{"compound": "RuRh₂", "space_group": "#139", "method": "r2SCAN, with faces that a learned potential relaxed and DFT didn't", "nanoparticle formation energy ΔE_f at a size of 5 nm, using slab models relaxed only with a machine-learned interatomic potential [eV/atom]": 0.338}
{"compound": "La₁₆FePd₃₁B₃₂C₁₆", "space_group": "#121", "method": "r²SCAN", "remark": "the magnetic order is undecided", "net magnetic moment μ [μB/atom]": 0.02}
{"compound": "NiV₂Te₂O₁₀", "space_group": "#2", "method": "r2SCAN+U", "maximum local moment m_max [μB]": 1.69, "μ_0M [T]": 0.00, "energy change from FM to the most stable non-FM ordering [meV per magnetic atom]": -3}
{"compound": "copper pyrovanadate", "space_group": "#43", "method": "r²SCAN", "mean atomic volume [Å^3/atom]": 12.8, "lab value": "volume 12.71 Å³/atom (diffraction)"}
{"compound": "CuGaSeS", "space_group": "I212121", "method": "r2SCAN+rVV10, without spin-orbit coupling, averaged at 300 K, over all directions", "mean hole effective mass m_h* [m_0]": 0.76}
{"compound": "(010) Sr₃Zn₂Ga surface", "space_group": "#15", "method": "r²SCAN", "work function φ [eV]": 2.29}
{"compound": "HoBiTe₃", "space_group": "#160", "method": "HSE06", "remark": "4f levels left out", "theoretical lowest direct bandgap [eV]": 1.43}
{"compound": "tantalum monosulfide", "space_group": "#187", "method": "r2SCAN+rVV10", "mean atomic volume [Å^3/atom]": 15.2}
{"compound": "Nb₄As₃", "space_group": "#63", "method": "r²SCAN", "net magnetic moment μ [μB/atom]": 0.00}
{"compound": "TiSnO₄", "space_group": "#65", "method": "r2SCAN+rVV10", "calculated density [g/cc]": 5.70, "signed distance to the hull of all other phases (positive above) [meV per atom]": 23, "cohesive energy (E_coh) [eV/atom]": 5.91}
{"compound": "NiRhAs", "space_group": "Pnma", "system": "(112) surface, no spin", "method": "r²SCAN", "work function φ [eV]": 4.86}
{"compound": "orthorhombic FeGaO3", "space_group": "Pna21", "method": "r2SCAN+U", "ΔH_f [eV/atom]": -1.93}
{"compound": "Ba₂LuAuO₄", "space_group": "#123", "method": "r²SCAN", "ΔH_f [eV/atom]": -2.69}
{"compound": "Sr16LaY7Ta8O48", "space_group": "I4/m", "method": "r²SCAN", "ΔH_f [eV/atom]": -3.44}
{"compound": "Ru₃Al₂Si₄", "space_group": "#63", "method": "r²SCAN", "calculated density [g/cc]": 6.19, "signed distance to the hull of all other phases (positive above) [meV per atom]": 46, "cohesive energy (E_coh) [eV/atom]": 5.56, "DOS at the Fermi level [per eV per atom]": 0.18}
{"compound": "Sc₄C₃", "space_group": "#220", "method": "HISS", "theoretical HISS band gap [eV]": 1.37, "theoretical excess of the smallest direct bandgap over the fundamental bandgap at the HISS level [eV]": 0.00}
{"compound": "BaMn₃O₆", "space_group": "#14", "method": "r²SCAN", "mean atomic volume [Å^3/atom]": 12.8}
{"compound": "(001) Cu₂TiTe₃ surface", "space_group": "#12", "system": "slab: large", "method": "RPBE", "remark": "relaxed again to a volume 9% larger than its try's", "adsorption energy of OH calculated with the RPBE functional [eV]": -0.07, "adsorption energy of OOH calculated with the RPBE functional [eV]": 3.35, "DFT-RPBE adsorption energy of OH relative to that of OOH [eV]": -3.423}
{"compound": "CdZnSi2P4", "space_group": "I-4", "system": "V on Si's site", "method": "r2SCAN, against HSE06's band edges", "donor depth below E_c [eV]": 1.66, "acceptor energy level E_A measured from the top of the valence band [eV]": 1.02, "deepest defect level measured from the nearest band edge [eV]": 1.02, "defect emission peak energy [eV]": 0.97, "classical capture barrier height in the configuration coordinate diagram [eV]": 1.61}
{"compound": "Sr₂Sb", "space_group": "#166", "method": "vdW-DF3-opt2", "mean atomic volume [Å^3/atom]": 47.3, "lab value": "Sr2Sb (I4/mmm): volume 36.29 Å³/atom (diffraction)"}
{"compound": "ZrFe4Si2", "space_group": "Pnnm", "method": "r²SCAN", "mean atomic volume [Å^3/atom]": 13.4}
{"compound": "nickel metavanadate", "space_group": "#15", "method": "r2SCAN+U", "bulk modulus [GPa]": 71}
{"compound": "Ca48SnGe7O64", "space_group": "Fm-3m", "method": "r²SCAN", "mean atomic volume [Å^3/atom]": 13.9}
{"compound": "Fe2CrGe", "space_group": "Fm-3m", "system": "(110) surface", "method": "r²SCAN", "work function φ [eV]": 4.54}
{"compound": "pyrochlore erbium titanate", "method": "HSE06", "remark": "4f levels left out", "theoretical lowest direct bandgap [eV]": 4.54}
{"compound": "ScTi3N4", "space_group": "C2/m", "system": "rich: N", "method": "r²SCAN", "E_surf for the lowest-energy termination of the most easily formed face in the N-rich limit [J m-2]": 1.46}
{"compound": "WMo₂O₈", "space_group": "#164", "method": "r2SCAN+rVV10", "calculated density [g/cc]": 5.05, "signed distance to the hull of all other phases (positive above) [meV per atom]": 135, "cohesive energy (E_coh) [eV/atom]": 6.00, "DOS at the Fermi level [per eV per atom]": 0.24}
{"compound": "FePd₆Au", "space_group": "#123", "method": "r²SCAN", "ΔH_f [eV/atom]": -0.12}
{"compound": "cubic zirconium vanadate", "space_group": "#205", "method": "G0W0 with spin-orbit coupling", "theoretical VBM–CBM gap [eV]": 4.65, "lab value": "optical gap 2.05 eV (ceramic, 298 K, UV-vis absorption)"}
{"compound": "Sb2AsSe2", "space_group": "C2/m", "method": "r²SCAN", "shear modulus [GPa]": 16, "tensile modulus [GPa]": 39}
{"compound": "TiNiSb", "space_group": "F-43m", "system": "(111) surface", "method": "the study of adsorption in HSE06 (starting from r2SCAN's structures)", "HSE06 ΔE_ads(H) [eV]": -1.03, "HSE06 ΔE_ads(Cl) [eV]": -2.40, "difference in adsorption energies (H minus Cl) at the HSE06 level [eV]": 1.37}
{"compound": "Cd3BeS4", "space_group": "Pmn21", "method": "derived from a search for surface states (r2SCAN+rVV10)", "remark": "may differ on a face or cut of like energy", "fraction of the bulk semilocal band gap retained at the surface [%]": 100}